Q: What does r2SCAN give for orthorhombic LaVO3?
A: The net spin moment is 0.00 Bohr magnetons per atom.

Task: estimate the r2SCAN result for MnAu6Zn [Pcca, #54] (remark: the magnetic order is undecided).
Answer: net spin moment 0.56 Bohr magnetons per atom

Q: What does r2SCAN give for Ag3Fe3Al2O3F12 [R32, #155]?
A: The net spin moment is 0.00 Bohr magnetons per atom.

Q: What does r2SCAN+rVV10 give for CO2 [P4_2/mnm, #136]?
A: The net spin moment is 0.00 Bohr magnetons per atom.

Task: estimate the r2SCAN+rVV10 result for marcasite CrSb2.
Answer: net spin moment 0.00 Bohr magnetons per atom
In experiments on CrSb2 (I4/mcm), the saturation moment per atom is 0.4 μB (saturation moment).

Task: estimate the r2SCAN result for Rh3V2O10 [P4_2/mnm, #136].
Answer: net spin moment 0.00 Bohr magnetons per atom

Q: What does r2SCAN+U give for CrVO4 [Cc, #9]?
A: The net spin moment is 0.50 Bohr magnetons per atom.

Q: What does r2SCAN give for Ba3CaGeN4 [P1]?
A: The net spin moment is 0.00 Bohr magnetons per atom.

Q: What does r2SCAN+U+rVV10 give for AuVCl6 [R-3]?
A: The net spin moment is 0.00 Bohr magnetons per atom.

Task: estimate the r2SCAN result for Sr8Ru4WTeO24 [P2/m, #10].
Answer: net spin moment 0.00 Bohr magnetons per atom

Task: estimate the r2SCAN result for WGaSi [P6122].
Answer: net spin moment 0.00 Bohr magnetons per atom

Task: estimate the r2SCAN+rVV10 result for CuTiS2 [P21/m].
Answer: net spin moment 0.00 Bohr magnetons per atom

Q: What does r2SCAN give for PIO4 [I-4, #82]?
A: The net spin moment is 0.00 Bohr magnetons per atom.

Q: What does r2SCAN+rVV10 give for ZnGa2O2 [P2_1/c, #14]?
A: The net spin moment is 0.00 Bohr magnetons per atom.

Task: estimate the r2SCAN+rVV10 result for BaHgSnTe4 [P4/nbm, #125].
Answer: net spin moment 0.00 Bohr magnetons per atom

Q: What does r2SCAN+rVV10 give for Fr3KPt2BiSb3 [P2_1/m, #11]?
A: The net spin moment is 0.00 Bohr magnetons per atom.

Task: estimate the r2SCAN result for CaSi2Sb [P21].
Answer: net spin moment 0.00 Bohr magnetons per atom

Task: estimate the r2SCAN+rVV10 result for Ca2MoSe3 [P-1, #2].
Answer: net spin moment 0.00 Bohr magnetons per atom

Task: estimate the r2SCAN result for CaTaWC [Cmcm, #63] (remark: the magnetic order is undecided).
Answer: net spin moment 0.01 Bohr magnetons per atom

Q: What does r2SCAN give for Rb2SrBeH6 [P2_1/m, #11]?
A: The net spin moment is 0.00 Bohr magnetons per atom.

Q: What does r2SCAN+U give for VSi2O6 [C2/c, #15] (remark: the magnetic order is undecided)?
A: The net spin moment is 0.11 Bohr magnetons per atom.

Task: estimate the r2SCAN result for 2H-BaMnO3 [P6_3/mmc, #194].
Answer: net spin moment 0.00 Bohr magnetons per atom

Q: What does r2SCAN give for Sc4MgSi2 [Pbcm, #57] (remark: the magnetic order is undecided)?
A: The net spin moment is 0.00 Bohr magnetons per atom.

Q: What does r2SCAN give for Na2LiRhH4 [Cmcm, #63]?
A: The net spin moment is 0.00 Bohr magnetons per atom.

Task: estimate the r2SCAN result for MnRhB [Pnma, #62].
Answer: net spin moment 0.00 Bohr magnetons per atom

Task: estimate the r2SCAN+U result for NiSi2O5 [P1, #1].
Answer: net spin moment 0.00 Bohr magnetons per atom

Q: What does r2SCAN+U+rVV10 give for Co2HfSnO6 [R3, #146]?
A: The net spin moment is 0.00 Bohr magnetons per atom.

Task: estimate the r2SCAN result for Li2NbO3 [Immm, #71].
Answer: net spin moment 0.00 Bohr magnetons per atom

Task: estimate the r2SCAN+rVV10 result for AgSn2As3 [Cc, #9].
Answer: net spin moment 0.00 Bohr magnetons per atom

Q: What does r2SCAN+rVV10 give for SnMo3SiN5 [P-1]?
A: The net spin moment is 0.00 Bohr magnetons per atom.

Task: estimate the r2SCAN result for VPd5 [I4_1/amd, #141].
Answer: net spin moment 0.00 Bohr magnetons per atom

Q: What does r2SCAN+rVV10 give for Pb2InGaTe5 [P2_1/c, #14]?
A: The net spin moment is 0.00 Bohr magnetons per atom.